{"formula": "YAu₈Al₄", "sg": "C2/m", "case": "neutral interstitial C atom (Cᵢ), 26-atom cell", "xc": "MS1", "D(E) averaged from about 0.4 eV below to about 0.4 eV above EF [states/eV per atom]": 0.300}
{"formula": "BaB6", "sg": "Pm-3m", "case": "(311) surface, 3.8 Å film", "xc": "GGA-PBEsol", "work function [eV]": 3.44, "observed": "BaB6 (Pm-3m): work function 3.45 eV (Richardson work function, thermionic emission)"}
{"formula": "Ba₂HfOS₃(010) slab", "sg": "Immm", "case": "7.5 Å film", "xc": "GGA-PBEsol", "E_vac − E_VBM [eV]": 3.94}
{"formula": "ScAlTa₂O₈", "sg": "Cmmm", "xc": "SOGGA", "direction-averaged optical dielectric constant": 5.046, "polarization-averaged long-wavelength refractive index": 2.246}
{"formula": "europium thiosilicate", "sg": "P2₁/m", "xc": "GGA-PBEsol", "lattice parameter a [Å]": 6.445, "b [Å]": 6.428, "c [Å]": 7.900, "observed": "a = 6.51, b = 6.59, c = 8.22 Å (powder X-ray diffraction, on the paper's own axes)"}
{"formula": "TaMo₂N₃", "sg": "P3̄1m", "xc": "GAM", "remark": "doubtful: it includes the strain energy of another functional's geometry", "formation enthalpy [eV atom⁻¹]": 0.07}
{"formula": "Co6Pd", "sg": "R-3m", "case": "(11-20) surface, 6.3 Å film", "xc": "GGA-PBEsol", "surface formation energy [J m-2]": 2.51}
{"formula": "TaNbGa", "sg": "Fmm2", "xc": "WC", "D(E) averaged from about 0.4 eV below to about 0.4 eV above EF [states/eV per atom]": 0.847}
{"formula": "Fe₅Co(112̄0) slab", "sg": "P3̄m1", "case": "4.0 Å film", "xc": "GGA-PBEsol", "magnetic moment per atom [μB per atom]": 2.49}
{"formula": "Ta4WMo", "sg": "P4/mmm", "case": "(110) surface, 6.8 Å film", "xc": "r²SCAN", "mean nearest-neighbor separation [Å]": 2.725, "slab thickness d between the centres of the outermost atoms [Å]": 4.486, "smallest interatomic separation [Å]": 2.705}
{"formula": "ordered Ge₀.₅Si₀.₅O₂", "sg": "Cc", "xc": "r²SCAN", "remark": "doubtful", "mh* (harmonic average over directions) [m₀]": 7.096}
{"formula": "CaLaPt₄Sn₂", "sg": "P6̄m2", "case": "Sb incorporated on the Sn sublattice (Sb_Sn), 1 in 8", "xc": "optB88-vdW", "remark": "doubtful: it includes the strain energy of another functional's geometry", "substitution energy [eV]": 0.10}
{"formula": "MgNbCo2", "sg": "Fm-3m", "xc": "SevenNet-0 (machine-learned potential)", "remark": "without LO-TO splitting", "ω_max(Γ) [cm⁻¹]": 324}
{"formula": "Y₂Pd₄Sn(101̄1) slab", "sg": "R3̄m", "case": "11.6 Å film", "xc": "r²SCAN", "mean nearest-neighbor separation [Å]": 2.727, "slab thickness d between the centres of the outermost atoms [Å]": 9.582, "smallest interatomic separation [Å]": 2.667}
{"formula": "Ta₃Nb₂VC₆", "sg": "C2/m", "case": "neutral Nb vacancy (Vac_Nb), 36-atom cell", "xc": "r²SCAN", "D(E) averaged from about 0.4 eV below to about 0.4 eV above EF [states/eV per atom]": 0.330}
{"formula": "LaY₃Cu₄S₄Te₄", "sg": "P1", "xc": "r²SCAN", "formation enthalpy [eV atom⁻¹]": -1.40}
{"formula": "PdSiS₂Se", "sg": "C2/m", "case": "As incorporated on the Se sublattice (As_Se), 1 in 6", "xc": "r²SCAN+rVV10", "lattice parameter a [Å]": 14.22, "b [Å]": 3.389, "c [Å]": 9.401, "avg. dopant–NN distance (3 neighbors) [Å]": 2.395, "relative change in volume per atom [%]": -0.255}
{"formula": "Sc₅Si₂Te", "sg": "Fmmm", "xc": "HSE12", "D(E) averaged from about 0.4 eV below to about 0.4 eV above EF [states/eV per atom]": 0.790}
{"formula": "Ca₆SnO₈", "sg": "Fm3̄m", "case": "P incorporated on the O sublattice (P_O) (6-fold site), 1 in 16", "xc": "LDA", "remark": "doubtful: it includes the strain energy of another functional's geometry", "substitution energy [eV]": 8.79}
{"formula": "LaNi₂In(112̄0) slab", "sg": "R3̄m", "case": "11.1 Å film", "xc": "GGA-PBEsol", "work function [eV]": 3.70}
{"formula": "ordered LaP₀.₂₅Sb₀.₇₅", "sg": "Cmmm", "xc": "GGA-PBEsol", "volume per atom [Å3/atom]": 31.8}
{"formula": "MgSc₃Pd₂(110) slab", "sg": "P4/mmm", "case": "4.7 Å film", "xc": "HSE", "D(E) averaged from about 0.2 eV below to about 0.2 eV above EF [states/eV per atom]": 0.650}
{"formula": "cobalt phosphosulfide(010) slab", "sg": "P2₁/c", "case": "10.7 Å film", "xc": "LDA", "electron affinity χ [eV]": 4.94}
{"formula": "InSbO₃", "sg": "R3̄", "case": "atomically thin sheet, 3 layers", "xc": "rev-vdW-DF2", "E_vac − E_VBM [eV]": 5.60}